First-principles data

## Bi2Se2S [Pnma, #62]
r²SCAN+rVV10 results
mean atomic volume: 27.6 Å3/atom

## Hg3AlCl4 [P-1, #2]
r²SCAN+D4 results
calculated band gap: 0.51 eV

## Bi2O2Se [Pnma, #62]
r²SCAN+D4 results
net spin moment: 0.00 μB/atom

## FeSc2O4(OH) [P3m1, #156]
DFT (r2SCAN) results
highest magnetic moment on any atom: 3.64 μ_B
μ_0M: 0.00 T
energy change from FM to the most stable non-FM ordering: -305 meV per magnetic atom

## LiFeAs [P4/nmm, #129]
r²SCAN+rVV10 results
highest magnetic moment on any atom: 2.79 μ_B
μ_0M: 0.00 T
absolute DOS spin polarization at E_F: 0.0 %
energy change from FM to the most stable non-FM ordering: -102 meV per magnetic atom

## Cu3Zn2In3S8 [P-4, #81]
DFT (r2SCAN) results
energy liberated on incorporation of O2: 3.87 eV per molecule
gravimetric O2 uptake in the first step: 11.7 %

## α-Cr2O3
r²SCAN+rVV10 results
volumetric mass density: 5.28 g/cc
cohesive energy: 5.70 eV per atom
experiment: density 5.21 g/cm³ (specific gravity), cohesive energy 2680.4 kJ/mol (298 K)

## Y3Sc2Al3O12 [Ia-3d, #230]
DFT (r2SCAN) results
mean atomic volume: 11.7 Å3/atom
experiment: volume 11.55 Å³/atom (diffraction)

## SrCaSi [Pnma]
DD-r²SCANH with spin-orbit coupling results
calculated band gap: 0.99 eV

## NiFe4Ti3O12 [P1, #1]
r²SCAN+U results
mean atomic volume: 10.3 Å3/atom

## CuGaSiSe4 [I-4, #82]
r²SCAN+rVV10 results
volumetric mass density: 5.07 g/cc
E_compound − E_competing phases: 0 meV/atom
cohesive energy: 3.79 eV per atom
experiment: CuGaSiSe4 (tetragonal): density 4.74 g/cm³

## CoPd2Te4 [C2/m, #12]
DFT (r2SCAN) results
volumetric mass density: 8.27 g/cc
E_compound − E_competing phases: 59 meV/atom
cohesive energy: 3.37 eV per atom
DOS at E_F: 0.58 per eV per atom